formula & symmetry & functional & remark & highest-frequency Γ mode without LO–TO splitting [cm-1] & lab value \\
\hline
NaO (sodium peroxide) & P4_2/mmc, no. 131 & DFT-LDA & doubtful: the k-mesh, or the interpolation on it, may be too coarse; without LO-TO splitting & 424 & NaO (P-62m): highest zone-centre phonon = 793 cm⁻¹ (powder, Raman spectroscopy) \\